Relaxed structures from a DFT study of interstitial O in AlN (P63mc)

They can include metastable forms and reference structures, such as a clean host or a free molecule. Learned potentials proposed many of the starting structures, and made any amorphous part.

A periodic cell (Al32N32O, charge +2, atomic moments summing to 1.5 μB), relaxed in r2SCAN with forces of up to 0.21 eV/Å left:
65
Lattice="7.7677 2.6908 -4.9791 -1.5535 8.0724 -4.9791 7.7677 2.6908 4.9791" pbc="T T T"
O 5.135 9.617 -8.504
N 7.85 9.882 -8.08
Al 6.489 8.838 -7.435
N 4.69 6.291 -5.579
N 7.796 6.285 -5.577
N 6.229 8.989 -5.596
N 9.354 8.984 -5.576
N 10.893 11.675 -5.592
N 3.092 8.974 -5.488
Al 12.508 12.539 -5.379
Al 4.681 4.498 -4.994
Al 7.78 4.493 -4.984
Al 3.141 7.15 -4.967
Al 6.24 7.167 -4.995
Al 9.343 7.191 -4.993
Al 4.677 9.885 -4.969
Al 7.812 9.891 -4.995
Al 10.899 9.893 -4.984
N 1.569 4.504 -3.087
N 7.778 4.492 -3.078
N 10.874 4.513 -3.067
N 4.639 4.557 -3.087
N 3.135 7.205 -3.086
N 6.25 7.167 -3.109
N 9.354 7.185 -3.099
N 12.428 7.205 -3.067
N 14.035 9.828 -3.101
N 7.817 9.881 -3.109
N 10.898 9.895 -3.078
N 4.692 9.877 -3.043
N 5.805 2.058 -2.678
Al 6.289 8.954 -2.565
Al 0.053 3.566 -2.49
Al 3.11 3.614 -2.49
Al 9.338 3.597 -2.487
Al 1.622 6.286 -2.49
Al 7.819 6.307 -2.505
Al 10.89 6.298 -2.473
Al 4.675 6.352 -2.487
Al 3.094 8.984 -2.529
Al 9.347 8.953 -2.505
Al 12.454 8.993 -2.487
Al 6.195 3.902 -2.353
Al 10.617 11.561 -2.353
N 6.319 8.937 -0.687
N 1.567 0.904 -0.59
N 3.129 3.603 -0.597
N 9.348 3.598 -0.6
N 4.686 6.306 -0.59
N 7.809 6.278 -0.611
N 10.902 6.291 -0.579
N 14.002 6.297 -0.612
N 9.366 8.976 -0.611
N 6.226 3.64 -0.509
Al 3.083 1.836 0.032
Al 4.636 4.527 0.032
Al 7.83 4.511 0.012
Al 10.897 4.502 -0.015
Al 6.263 7.17 -0.029
Al 9.35 7.187 -0.007
Al 7.821 9.869 -0.029
N 7.78 4.487 1.895
N 10.826 4.509 1.893
Al 6.218 3.634 2.451
Al 9.289 3.58 2.492

A periodic cell (Al78N78O, charge +2, atomic moments summing to 1.5 μB), relaxed in r2SCAN with forces of up to 0.28 eV/Å left:
157
Lattice="10.8748 2.6908 4.9791 6.2141 5.3816 -9.9581 -1.5535 8.0724 9.9581" pbc="T T T"
Al 7.787 6.281 -7.474
N 4.759 6.225 -5.671
N 7.802 6.27 -5.572
N 10.887 6.279 -5.563
Al 4.692 4.462 -5
Al 6.254 7.164 -5.003
Al 9.341 7.177 -4.976
Al 12.43 7.183 -4.974
N 4.71 4.421 -3.09
N 7.786 4.477 -3.072
N 15.548 7.145 -3.097
N 6.3 7.167 -3.091
N 9.357 7.179 -3.072
N 12.438 7.173 -3.073
N 7.765 9.865 -3.071
N 10.871 9.872 -3.074
N 13.996 9.859 -3.032
Al 15.594 8.938 -2.566
Al 6.254 3.542 -2.487
Al 3.119 3.592 -2.483
Al 4.896 6.147 -2.483
Al 7.833 6.271 -2.484
Al 10.894 6.277 -2.476
Al 13.99 6.285 -2.478
Al 6.22 8.96 -2.485
Al 9.322 8.972 -2.487
Al 12.407 8.96 -2.509
N 1.565 0.899 -0.591
N 3.108 3.598 -0.583
N 6.218 3.595 -0.586
N 4.645 6.292 -0.637
N 7.771 6.277 -0.582
N 10.884 6.284 -0.57
N 13.989 6.288 -0.574
N 6.21 8.967 -0.586
N 9.322 8.967 -0.585
N 12.429 8.973 -0.596
N 4.672 11.661 -0.589
N 7.772 11.659 -0.583
N 10.877 11.661 -0.576
N 13.983 11.66 -0.596
Al 14.059 9.823 -0.344
Al 3.115 1.799 -0.001
Al 1.551 4.466 0.039
Al 4.658 4.485 0.005
Al 7.773 4.484 0.008
Al 10.877 4.487 0.011
Al 3.089 7.189 0.001
Al 6.218 7.182 0.005
Al 9.324 7.178 0.009
Al 12.438 7.186 0.011
Al 4.68 9.88 0.034
Al 7.766 9.866 -0.001
Al 10.871 9.87 0.004
Al 6.223 12.562 0
Al 9.322 12.561 0.004
Al 12.425 12.56 0.005
O 14.479 9.582 1.427
N 0.031 1.803 1.879
N 3.116 1.804 1.901
N 6.197 1.825 1.905
N 1.556 4.482 1.928
N 4.658 4.501 1.901
N 7.77 4.486 1.911
N 10.879 4.481 1.914
N 3.107 7.178 1.899
N 6.21 7.17 1.902
N 9.317 7.176 1.914
N 12.428 7.19 1.919
N 4.663 9.862 1.922
N 7.737 9.87 1.902
N 10.788 9.879 1.909
N 6.216 12.561 1.902
N 9.308 12.568 1.908
N 12.375 12.628 1.909
N 15.526 12.553 1.919
N 13.526 10.132 2.246
Al 3.112 3.591 2.499
Al 6.207 3.609 2.499
Al 9.322 3.593 2.501
Al 1.556 6.28 2.498
Al 4.654 6.286 2.5
Al 7.763 6.275 2.499
Al 10.866 6.264 2.494
Al 3.104 8.97 2.497
Al 6.204 8.963 2.5
Al 9.259 8.969 2.502
Al 4.674 11.653 2.493
Al 7.763 11.662 2.493
Al 10.848 11.677 2.506
Al 9.319 14.36 2.492
Al 12.399 14.408 2.497
Al 12.184 8.892 2.618
Al 13.93 11.915 2.616
N -0.001 3.581 4.404
N 3.112 3.587 4.399
N 6.216 3.598 4.406
N 9.326 3.589 4.409
N 1.556 6.277 4.4
N 4.66 6.283 4.397
N 7.77 6.274 4.406
N 10.877 6.283 4.392
N 3.108 8.968 4.401
N 6.22 8.959 4.399
N 9.313 8.969 4.403
N 4.687 11.641 4.392
N 7.779 11.652 4.398
N 10.876 11.661 4.409
N 12.424 14.36 4.396
N 12.384 8.957 4.47
N 13.973 11.71 4.467
Al 1.557 4.484 4.982
Al 4.657 4.494 4.984
Al 7.771 4.485 4.994
Al 10.891 4.489 4.966
Al 3.107 7.176 4.988
Al 6.213 7.171 4.985
Al 9.324 7.176 4.984
Al 1.559 9.869 4.985
Al 4.669 9.852 4.981
Al 7.763 9.862 4.993
Al 10.841 9.88 5.032
Al 6.231 12.551 4.978
Al 9.321 12.561 4.989
Al 12.401 12.582 5.03
Al 13.988 15.238 4.969
N 0.011 7.177 6.885
N 3.11 7.175 6.89
N 6.215 7.171 6.885
N 9.333 7.178 6.886
N 4.675 9.84 6.884
N 1.559 9.874 6.888
N 7.773 9.861 6.896
N 10.868 9.873 6.919
N 9.327 12.558 6.895
N 12.419 12.563 6.916
Al 7.773 6.302 7.449
Al 1.56 6.277 7.473
Al 4.662 6.28 7.478
Al 10.88 6.275 7.477
Al 0.012 8.971 7.467
Al 3.111 8.967 7.471
Al 6.223 8.959 7.477
Al 9.322 8.965 7.491
Al 7.781 11.654 7.478
Al 10.873 11.664 7.498
N 3.113 8.973 9.374
N 6.218 8.972 9.379
N 9.321 8.962 9.393
N 7.773 11.661 9.382
N 10.876 11.663 9.394
Al 9.319 7.165 9.969
Al 4.662 9.873 9.962
Al 7.77 9.867 9.969
Al 10.88 9.864 9.963
N 7.77 9.871 11.876
Al 9.339 8.988 12.45

A periodic cell (Al78N78O, charge +1, atomic moments summing to 0.7 μB), relaxed in r2SCAN with forces of up to 0.19 eV/Å left:
157
Lattice="10.8748 2.6908 4.9791 6.2141 5.3816 -9.9581 -1.5535 8.0724 9.9581" pbc="T T T"
Al 7.739 6.27 -7.489
N 10.966 6.228 -5.673
N 4.656 6.279 -5.564
N 7.766 6.283 -5.575
Al 9.393 7.137 -5.316
Al 4.66 4.489 -4.966
Al 7.772 4.493 -4.967
Al 6.203 7.181 -4.975
Al 12.465 7.165 -5.001
O 9.827 6.918 -3.55
N 4.649 4.486 -3.064
N 7.76 4.497 -3.06
N 6.124 7.188 -3.071
N 12.513 7.169 -3.091
N 15.565 7.18 -3.073
N 7.709 9.938 -3.073
N 10.858 9.864 -3.059
N 13.974 9.867 -3.074
N 8.857 7.439 -2.707
Al 3.094 3.585 -2.476
Al 6.196 3.57 -2.481
Al 11.108 6.148 -2.483
Al 4.59 6.279 -2.475
Al 14.044 6.269 -2.48
Al 6.18 8.988 -2.471
Al 12.431 8.963 -2.481
Al 15.529 8.971 -2.484
Al 7.514 6.195 -2.357
Al 9.262 9.229 -2.358
N 1.549 0.907 -0.573
N 3.101 3.584 -0.572
N 6.21 3.591 -0.586
N 4.644 6.279 -0.577
N 10.855 6.293 -0.635
N 13.983 6.28 -0.581
N 6.207 8.972 -0.571
N 12.421 8.969 -0.585
N 4.666 11.662 -0.585
N 7.756 11.671 -0.585
N 10.881 11.662 -0.59
N 13.981 11.663 -0.585
N 7.714 6.265 -0.506
N 9.306 9.024 -0.508
Al 3.104 1.794 0.019
Al 4.657 4.486 0.007
Al 7.759 4.463 0.043
Al 10.868 4.483 0.007
Al 3.093 7.175 0.016
Al 9.295 7.192 0
Al 12.43 7.183 0.007
Al 4.65 9.873 0.013
Al 10.892 9.884 0.037
Al 13.976 9.872 0.002
Al 9.322 12.547 -0.008
Al 6.206 12.565 0.01
Al 6.17 7.191 0.055
Al 7.731 9.895 0.052
N -0.011 1.801 1.905
N 3.115 1.788 1.945
N 1.548 4.483 1.904
N 4.665 4.49 1.905
N 7.763 4.481 1.927
N 10.866 4.502 1.901
N 3.105 7.171 1.915
N 6.199 7.184 1.938
N 9.313 7.18 1.895
N 12.416 7.173 1.902
N 4.658 9.87 1.915
N 7.75 9.874 1.935
N 10.871 9.864 1.92
N 13.946 9.871 1.901
N 9.327 12.528 1.881
N 6.217 12.556 1.908
N 12.424 12.562 1.901
N 15.517 12.57 1.907
Al 9.377 14.319 2.414
Al 3.106 3.614 2.468
Al 6.212 3.585 2.499
Al 9.321 3.591 2.502
Al 1.555 6.271 2.501
Al 4.653 6.278 2.515
Al 7.762 6.28 2.499
Al 10.86 6.287 2.5
Al 3.114 8.963 2.505
Al 6.202 8.975 2.521
Al 9.312 8.973 2.497
Al 12.413 8.966 2.503
Al 4.672 11.66 2.506
Al 7.769 11.667 2.502
Al 10.883 11.654 2.494
Al 13.97 11.664 2.495
Al 12.443 14.354 2.485
N -0.003 3.589 4.4
N 3.103 3.589 4.378
N 6.207 3.581 4.402
N 9.32 3.59 4.399
N 1.552 6.281 4.399
N 4.655 6.27 4.414
N 7.765 6.28 4.396
N 10.866 6.284 4.394
N 3.107 8.97 4.404
N 6.21 8.973 4.412
N 9.316 8.97 4.396
N 12.427 8.96 4.397
N 10.893 11.643 4.389
N 4.666 11.665 4.41
N 7.77 11.67 4.404
N 13.984 11.655 4.396
N 12.458 14.346 4.384
Al 1.543 4.489 4.983
Al 4.655 4.476 4.992
Al 7.765 4.487 4.984
Al 10.865 4.494 4.986
Al 3.103 7.177 4.992
Al 6.214 7.176 4.986
Al 9.314 7.178 4.989
Al 12.419 7.174 4.986
Al 1.553 9.867 4.99
Al 4.658 9.866 4.995
Al 7.767 9.869 4.988
Al 10.876 9.854 4.982
Al 9.347 12.535 4.959
Al 12.437 12.554 4.981
Al 13.996 15.252 4.985
N -0.022 7.208 6.884
N 3.104 7.181 6.896
N 6.22 7.18 6.882
N 9.317 7.175 6.887
N 10.883 9.842 6.881
N 1.55 9.869 6.89
N 4.657 9.863 6.893
N 7.769 9.875 6.886
N 9.363 12.496 6.869
N 12.441 12.551 6.884
Al 1.519 6.338 7.478
Al 4.675 6.302 7.473
Al 7.767 6.279 7.476
Al 10.869 6.283 7.476
Al -0.012 8.991 7.48
Al 3.101 8.975 7.485
Al 6.221 8.972 7.47
Al 9.32 8.967 7.475
Al 10.911 11.615 7.473
Al 7.774 11.661 7.48
N 3.105 8.971 9.389
N 6.22 8.971 9.365
N 9.322 8.973 9.373
N 7.762 11.669 9.376
N 10.873 11.666 9.371
Al 4.672 9.868 9.949
Al 6.218 7.181 9.962
Al 9.315 7.181 9.966
Al 7.77 9.868 9.961
Al 10.87 9.871 9.966
N 4.686 9.877 11.838
N 7.771 9.878 11.858
Al 9.314 8.98 12.453

A periodic cell (Al32N32O, charge -1, atomic moments summing to 0.8 μB), relaxed in r2SCAN:
65
Lattice="7.7677 2.6908 -4.9791 -1.5535 8.0724 -4.9791 7.7677 2.6908 4.9791" pbc="T T T"
O 5.476 10.291 -8.775
N 7.843 9.824 -8.015
Al 6.166 9.018 -7.47
N 4.412 9.694 -7.146
N 7.768 6.228 -5.578
N 4.639 6.262 -5.579
N 9.352 8.933 -5.552
N 10.904 11.649 -5.584
N 6.293 8.912 -5.505
N 2.96 8.861 -5.415
Al 12.516 12.578 -5.323
Al 4.639 9.827 -5.14
Al 7.713 4.417 -4.953
Al 6.222 7.13 -4.998
Al 9.31 7.138 -4.982
Al 7.8 9.84 -4.983
Al 10.889 9.85 -4.983
Al 3.073 7.092 -4.926
N 1.565 4.445 -3.068
N 4.688 4.401 -3.105
N 6.214 7.102 -3.117
N 9.306 7.148 -3.083
N 12.376 7.185 -3.109
N 4.65 9.841 -3.132
N 10.828 9.815 -3.083
N 7.782 9.855 -3.096
N 13.958 9.888 -3.103
N 7.783 4.504 -3.04
N 10.859 4.475 -3.045
N 3.132 7.104 -3.045
Al 3.106 8.928 -2.55
Al 6.225 8.913 -2.628
Al 3.119 3.531 -2.493
Al 6.252 3.469 -2.489
Al 9.32 3.557 -2.481
Al 1.579 6.228 -2.459
Al 4.689 6.207 -2.497
Al 7.766 6.258 -2.477
Al 10.859 6.266 -2.483
Al 9.288 8.918 -2.477
Al 12.41 8.973 -2.499
Al 10.655 11.511 -2.351
N 13.938 6.33 -0.76
N 6.266 8.87 -0.766
N 1.504 0.856 -0.58
N 3.1 3.542 -0.594
N 9.336 3.561 -0.588
N 4.659 6.252 -0.602
N 7.777 6.263 -0.584
N 10.863 6.252 -0.585
N 9.293 8.923 -0.578
N 6.224 3.639 -0.526
Al 4.647 4.468 -0.012
Al 7.783 4.478 -0.01
Al 10.886 4.455 -0.003
Al 9.313 7.145 0.015
Al 12.428 7.145 -0.036
Al 6.214 7.155 -0.035
Al 7.706 9.824 0.031
Al 3.03 1.766 0.051
N 10.819 4.434 1.898
N 7.765 4.491 1.873
Al 6.188 3.599 2.353
Al 9.261 3.559 2.498
Al 7.751 6.27 2.484

A periodic cell (Al32N32O, charge +2, net moment 2 μB), relaxed in HSE06 with forces of up to 0.21 eV/Å left:
65
Lattice="7.7677 2.6908 -4.9791 -1.5535 8.0724 -4.9791 7.7677 2.6908 4.9791" pbc="T T T"
N 4.643 9.807 -8.033
N 7.8 9.792 -8.037
Al 6.216 8.936 -7.442
N 7.771 6.351 -5.642
N 9.332 8.967 -5.556
N 10.882 11.649 -5.553
Al 7.772 4.524 -5.483
N 4.672 6.263 -5.54
N 3.104 8.95 -5.54
N 6.212 8.972 -5.55
Al 4.668 4.476 -4.96
Al 0.009 7.155 -4.963
Al 3.115 7.155 -4.951
Al 6.207 7.184 -4.981
Al 9.331 7.182 -4.978
Al 10.884 9.858 -4.964
Al 12.429 12.542 -4.958
Al 4.655 9.822 -4.931
Al 7.774 9.816 -4.929
N 7.761 4.967 -3.454
N 1.579 4.463 -3.088
N 3.115 7.16 -3.055
N 6.185 7.223 -3.067
N 9.345 7.203 -3.068
N 12.404 7.168 -3.053
N 10.888 9.849 -3.069
N 4.649 9.862 -3.056
N 13.964 9.856 -3.079
N 4.679 4.463 -3.047
N 10.86 4.459 -3.045
N 7.775 9.839 -3.047
O 7.776 3.92 -2.747
Al 3.092 3.567 -2.464
Al 1.596 6.222 -2.471
Al 4.664 6.269 -2.461
Al 10.872 6.263 -2.454
Al 3.133 8.948 -2.465
Al 6.191 9.016 -2.454
Al 9.36 8.997 -2.465
Al 12.426 8.955 -2.461
Al 10.868 11.6 -2.458
Al 7.763 6.632 -2.371
Al 5.97 3.387 -2.322
Al 9.576 3.375 -2.321
N 1.567 0.877 -0.593
N 3.102 3.568 -0.566
N 4.663 6.261 -0.575
N 7.77 6.259 -0.564
N 10.887 6.26 -0.566
N 13.976 6.262 -0.592
N 6.218 8.963 -0.564
N 9.328 8.956 -0.577
N 6.196 3.566 -0.503
N 9.344 3.563 -0.5
Al 3.108 1.777 0.022
Al 4.627 4.489 0.047
Al 10.914 4.484 0.049
Al 6.184 7.174 0.026
Al 9.357 7.172 0.017
Al 7.77 4.463 0.057
N 10.902 4.473 1.932
N 7.768 4.479 1.993
Al 7.768 6.336 2.43
Al 6.158 3.563 2.471
Al 9.373 3.553 2.47

A periodic cell (Al32N32O, charge +1, net moment 1 μB), relaxed in HSE06 with forces of up to 0.30 eV/Å left:
65
Lattice="7.7677 2.6908 -4.9791 -1.5535 8.0724 -4.9791 7.7677 2.6908 4.9791" pbc="T T T"
O 5.167 9.605 -8.538
N 7.866 9.874 -8.074
Al 6.466 8.852 -7.471
N 4.686 6.293 -5.576
N 7.796 6.282 -5.57
N 6.223 8.992 -5.618
N 9.357 8.984 -5.57
N 10.897 11.68 -5.595
N 3.085 8.97 -5.492
Al 12.518 12.534 -5.336
Al 4.681 4.499 -4.982
Al 7.777 4.485 -4.978
Al 3.134 7.166 -4.961
Al 6.236 7.172 -5.001
Al 9.344 7.19 -4.986
Al 4.664 9.892 -4.982
Al 7.806 9.891 -5.001
Al 10.902 9.9 -4.978
N 1.576 4.5 -3.081
N 7.773 4.492 -3.073
N 10.87 4.515 -3.065
N 4.643 4.567 -3.078
N 3.136 7.204 -3.079
N 6.248 7.174 -3.115
N 9.349 7.187 -3.091
N 12.424 7.207 -3.065
N 14.048 9.82 -3.095
N 4.689 9.878 -3.06
N 7.81 9.881 -3.115
N 10.896 9.901 -3.072
N 5.792 2.066 -2.724
Al 6.284 8.957 -2.565
Al 0.056 3.563 -2.485
Al 3.119 3.609 -2.488
Al 9.337 3.593 -2.486
Al 1.627 6.285 -2.486
Al 4.673 6.345 -2.488
Al 7.811 6.304 -2.503
Al 10.889 6.299 -2.472
Al 3.097 8.986 -2.527
Al 9.345 8.961 -2.504
Al 12.455 8.995 -2.486
Al 6.188 3.858 -2.361
Al 10.652 11.59 -2.362
N 6.323 8.934 -0.7
N 1.564 0.901 -0.586
N 3.129 3.603 -0.59
N 9.345 3.601 -0.597
N 4.686 6.309 -0.586
N 7.81 6.28 -0.607
N 10.901 6.291 -0.577
N 13.999 6.292 -0.616
N 9.366 8.975 -0.608
N 6.226 3.648 -0.513
Al 3.09 1.825 0.034
Al 4.649 4.526 0.034
Al 7.813 4.508 0.018
Al 10.896 4.501 -0.004
Al 6.263 7.172 -0.026
Al 9.349 7.188 -0.003
Al 7.819 9.867 -0.026
N 7.782 4.488 1.9
N 10.819 4.501 1.901
Al 6.219 3.63 2.452
Al 9.294 3.586 2.491

A periodic cell (Al32N32O, charge -1, net moment 1 μB), relaxed in HSE06:
65
Lattice="7.7677 2.6908 -4.9791 -1.5535 8.0724 -4.9791 7.7677 2.6908 4.9791" pbc="T T T"
N 7.738 9.877 -8.082
Al 3.223 8.994 -7.467
Al 6.153 8.985 -7.47
N 4.686 10.165 -7.152
N 10.808 11.674 -5.737
N 4.692 6.279 -5.568
N 7.816 6.27 -5.551
N 9.367 8.995 -5.577
N 3.069 8.935 -5.505
N 6.303 8.93 -5.505
Al 12.453 12.47 -5.32
Al 4.684 9.903 -5.136
Al 4.692 4.49 -4.985
Al 7.789 4.481 -4.985
Al 3.122 7.165 -4.989
Al 6.253 7.161 -4.984
Al 9.35 7.204 -4.983
Al 7.811 9.882 -4.999
Al 10.908 9.949 -4.952
O 12.469 11.641 -3.79
N 1.594 4.496 -3.068
N 10.84 4.524 -3.109
N 4.677 4.558 -3.082
N 7.788 4.55 -3.084
N 3.101 7.174 -3.107
N 6.231 7.169 -3.097
N 9.337 7.202 -3.083
N 4.677 9.888 -3.128
N 7.831 9.903 -3.117
N 12.428 7.194 -3.045
N 10.864 9.843 -3.039
N 14.057 9.822 -3.035
Al 3.084 8.986 -2.625
Al 6.269 8.987 -2.627
Al 0.057 3.591 -2.459
Al 3.162 3.607 -2.494
Al 9.309 3.603 -2.499
Al 1.553 6.298 -2.494
Al 4.656 6.345 -2.481
Al 7.795 6.332 -2.477
Al 10.878 6.298 -2.484
Al 9.337 8.981 -2.477
Al 12.454 8.987 -2.483
Al 6.233 3.853 -2.352
N 6.325 8.975 -0.764
N 1.577 0.911 -0.602
N 3.144 3.617 -0.594
N 9.323 3.615 -0.599
N 4.671 6.342 -0.579
N 7.792 6.326 -0.577
N 10.891 6.301 -0.585
N 14.006 6.257 -0.604
N 9.34 8.968 -0.583
N 6.234 3.766 -0.44
Al 3.116 1.814 -0.012
Al 10.899 4.5 -0.037
Al 9.342 7.197 0.015
Al 6.219 7.252 0.032
Al 7.787 9.877 -0.035
Al 4.649 4.565 0.051
Al 7.82 4.556 0.053
N 7.842 4.5 1.934
N 10.96 4.504 1.873
Al 6.248 3.611 2.428
Al 9.397 3.599 2.481

A periodic cell (Al32N32O, charge +2, net moment 2 μB), relaxed in HSE06 with forces of up to 0.57 eV/Å left:
65
Lattice="7.7677 2.6908 -4.9791 -1.5535 8.0724 -4.9791 7.7677 2.6908 4.9791" pbc="T T T"
O 7.296 9.635 -8.473
N 4.577 9.88 -8.074
N 8.192 10.132 -7.728
Al 5.906 8.825 -7.408
N 4.642 6.291 -5.579
N 7.75 6.284 -5.571
N 3.08 8.98 -5.568
N 6.199 8.995 -5.591
N 10.839 11.668 -5.578
N 9.324 8.967 -5.504
Al 7.742 4.491 -4.989
Al 9.3 7.145 -4.956
Al 3.09 7.187 -4.997
Al 6.2 7.169 -4.997
Al 4.615 9.902 -4.982
Al 7.75 9.887 -4.961
Al 10.886 9.898 -4.95
Al 12.382 12.575 -5.009
N 1.544 4.503 -3.077
N 4.637 4.495 -3.084
N 7.747 4.509 -3.075
N 10.879 4.544 -3.087
N 3.153 7.194 -3.09
N 6.202 7.188 -3.119
N 9.308 7.17 -3.071
N 12.42 7.185 -3.098
N 13.936 9.842 -3.097
N 4.618 9.894 -3.104
N 10.865 9.883 -3.07
N 7.74 9.878 -3.033
Al 6.136 8.963 -2.565
Al -0.022 3.611 -2.482
Al 3.106 3.571 -2.49
Al 6.184 3.602 -2.492
Al 4.7 6.278 -2.5
Al 7.731 6.327 -2.494
Al 10.891 6.339 -2.483
Al 12.392 8.938 -2.49
Al 3.094 8.992 -2.491
Al 9.334 8.958 -2.529
Al 10.801 11.667 -2.479
Al 9.324 3.951 -2.339
Al 1.861 6.144 -2.341
N 6.114 8.941 -0.685
N 1.525 0.911 -0.616
N 3.084 3.595 -0.599
N 6.19 3.604 -0.604
N 4.632 6.284 -0.606
N 7.745 6.299 -0.595
N 10.85 6.295 -0.588
N 13.959 6.292 -0.589
N 9.3 8.981 -0.613
N 9.292 3.635 -0.526
Al 7.689 9.849 -0.46
Al 3.079 1.804 -0.014
Al 4.634 4.493 -0.013
Al 7.702 4.52 0.026
Al 10.88 4.518 0.023
Al 6.179 7.175 -0.028
Al 9.298 7.194 -0.007
Al 12.408 7.19 -0.003
N 7.726 4.521 1.904
N 10.84 4.495 1.898
Al 9.277 3.645 2.448
Al 6.192 3.604 2.49

A periodic cell (Al32N32O, charge +2, net moment 2 μB), relaxed in DD-RSH-CAM:
65
Lattice="7.7677 2.6908 -4.9791 -1.5535 8.0724 -4.9791 7.7677 2.6908 4.9791" pbc="T T T"
N 4.641 9.805 -8.034
N 7.799 9.793 -8.038
Al 6.215 8.939 -7.442
N 7.771 6.355 -5.639
N 6.213 8.974 -5.55
N 9.331 8.967 -5.555
N 10.881 11.654 -5.551
Al 7.772 4.523 -5.507
N 4.667 6.265 -5.54
N 3.108 8.953 -5.539
Al 4.67 4.477 -4.961
Al 0.009 7.154 -4.966
Al 3.111 7.159 -4.952
Al 6.205 7.185 -4.982
Al 9.333 7.182 -4.979
Al 10.881 9.861 -4.966
Al 12.432 12.544 -4.96
Al 4.658 9.826 -4.932
Al 7.773 9.82 -4.93
N 7.764 4.942 -3.445
N 1.581 4.466 -3.085
N 3.115 7.159 -3.057
N 6.186 7.221 -3.068
N 9.346 7.204 -3.068
N 12.401 7.166 -3.053
N 10.888 9.848 -3.068
N 4.647 9.86 -3.057
N 13.964 9.859 -3.077
N 4.682 4.463 -3.046
N 10.859 4.458 -3.047
N 7.775 9.837 -3.048
O 7.777 3.914 -2.748
Al 3.093 3.566 -2.462
Al 1.595 6.226 -2.471
Al 4.663 6.271 -2.46
Al 10.869 6.262 -2.452
Al 3.131 8.945 -2.463
Al 6.19 9.012 -2.457
Al 9.359 8.994 -2.466
Al 12.427 8.953 -2.462
Al 10.868 11.599 -2.457
Al 7.764 6.626 -2.376
Al 5.973 3.385 -2.322
Al 9.574 3.374 -2.32
N 1.57 0.875 -0.597
N 3.108 3.571 -0.564
N 4.661 6.265 -0.573
N 7.769 6.261 -0.566
N 10.887 6.262 -0.563
N 13.973 6.262 -0.596
N 6.219 8.961 -0.566
N 9.329 8.952 -0.577
N 6.2 3.569 -0.504
N 9.338 3.566 -0.501
Al 3.107 1.777 0.019
Al 4.632 4.493 0.048
Al 10.909 4.485 0.047
Al 6.183 7.173 0.028
Al 9.355 7.17 0.02
Al 7.768 4.468 0.065
N 10.904 4.473 1.929
N 7.77 4.481 2.009
Al 7.768 6.344 2.437
Al 9.379 3.549 2.469
Al 6.156 3.561 2.47

A periodic cell (Al32N32O, charge +1, net moment 1 μB), relaxed in DD-RSH-CAM with forces of up to 0.34 eV/Å left:
65
Lattice="7.7677 2.6908 -4.9791 -1.5535 8.0724 -4.9791 7.7677 2.6908 4.9791" pbc="T T T"
O 5.166 9.605 -8.535
N 7.864 9.873 -8.075
Al 6.461 8.855 -7.481
N 4.686 6.292 -5.575
N 7.795 6.282 -5.571
N 6.223 8.992 -5.625
N 9.357 8.985 -5.572
N 10.901 11.68 -5.593
N 3.085 8.97 -5.497
Al 12.522 12.532 -5.321
Al 4.681 4.498 -4.981
Al 7.778 4.486 -4.978
Al 3.133 7.167 -4.961
Al 6.235 7.173 -5.001
Al 9.342 7.191 -4.986
Al 4.665 9.891 -4.981
Al 7.805 9.891 -5.002
Al 10.903 9.899 -4.977
N 1.577 4.499 -3.081
N 7.771 4.492 -3.071
N 10.872 4.512 -3.065
N 4.645 4.566 -3.075
N 3.134 7.204 -3.08
N 6.247 7.177 -3.115
N 9.349 7.188 -3.09
N 12.427 7.206 -3.065
N 14.048 9.822 -3.096
N 4.689 9.878 -3.062
N 7.807 9.88 -3.116
N 10.895 9.902 -3.071
N 5.792 2.065 -2.734
Al 6.282 8.958 -2.559
Al 0.054 3.565 -2.487
Al 3.118 3.609 -2.485
Al 9.337 3.593 -2.485
Al 1.625 6.285 -2.487
Al 4.671 6.345 -2.49
Al 7.811 6.304 -2.503
Al 10.89 6.298 -2.473
Al 3.1 8.986 -2.524
Al 9.344 8.961 -2.504
Al 12.456 8.995 -2.485
Al 6.187 3.858 -2.362
Al 10.652 11.591 -2.363
N 6.321 8.935 -0.697
N 1.565 0.901 -0.587
N 3.129 3.603 -0.588
N 9.346 3.601 -0.596
N 4.686 6.309 -0.587
N 7.81 6.28 -0.607
N 10.902 6.29 -0.578
N 14.001 6.289 -0.614
N 9.365 8.975 -0.608
N 6.226 3.648 -0.518
Al 3.092 1.824 0.034
Al 4.651 4.525 0.035
Al 7.812 4.508 0.018
Al 10.898 4.501 -0.002
Al 6.262 7.171 -0.027
Al 9.35 7.187 -0.003
Al 7.82 9.868 -0.027
N 7.781 4.489 1.899
N 10.821 4.5 1.903
Al 6.221 3.628 2.455
Al 9.294 3.588 2.489
